First-principles data

We ran HSE06 on monoclinic Li₅Fe₇O₁₂ in C2, No. 5 and found that its calculated lowest direct bandgap is 1.57 eV, its ρ is 4.75 g/cc and its energy relative to competing phases is 26 meV per atom.

When monoclinic Na₅SbO₅ in C2/m, No. 12 is calculated with HSE06, the calculated lowest direct bandgap is 3.64 eV.

When orthorhombic ordered Mg₀.₈Hg₀.₂S in Cmc2₁, No. 36 is calculated with HSE06, the calculated lowest direct bandgap is 3.38 eV and the calculated band gap including spin-orbit coupling is 3.36 eV.

When trigonal CaZn₂As₂ in P3̄m1, No. 164 is calculated with r2SCANh, the calculated lowest direct bandgap is 1.38 eV, the calculated band gap including spin-orbit coupling is 1.28 eV, the ρ is 5.12 g/cc and the energy relative to competing phases is -101 meV per atom. Measurements on it find a density of 5.06 g/cm³ (CaAl2Si2 type, X-ray density, X-ray diffraction).

When cubic ordered Mg₀.₇₅Cd₀.₂₅Se in P4̄3m, No. 215 is calculated with HSE06, the calculated lowest direct bandgap is 3.03 eV and the calculated band gap including spin-orbit coupling is 2.90 eV.

When CsNd2CuS4 in Cmcm is calculated with HSE06 (remark: 4f levels left out), the calculated lowest direct bandgap is 1.94 eV and the calculated band gap including spin-orbit coupling is 1.88 eV.

We ran HSE06 on Mg6TiO8 in Fm-3m and found that its calculated lowest direct bandgap is 5.52 eV.

We ran HSE06 on BiTaO4 in P-1 and found that its calculated lowest direct bandgap is 4.20 eV and its calculated band gap including spin-orbit coupling is 3.80 eV. In the lab, it shows a band gap of 3.06 eV (powder, UV-vis diffuse reflectance) and a band gap of 2.77 eV (powder, UV-visible diffuse reflectance).

We ran HSE06 on orthorhombic calcium scandate in Pnma, No. 62 and found that its calculated lowest direct bandgap is 5.22 eV.

When orthorhombic RaNb₂O₆ in Pbam, No. 55 is calculated with HSE06, the calculated lowest direct bandgap is 4.63 eV.

When tetragonal TlTbTe₄ in P4/nbm, No. 125 is calculated with HSE06 (remark: 4f levels left out), the calculated lowest direct bandgap is 1.60 eV and the calculated band gap including spin-orbit coupling is 0.46 eV.

When tetragonal ordered MgTe₀.₈Se₀.₂ in I4̄, No. 82 is calculated with HSE06, the calculated lowest direct bandgap is 3.28 eV and the calculated band gap including spin-orbit coupling is 3.02 eV.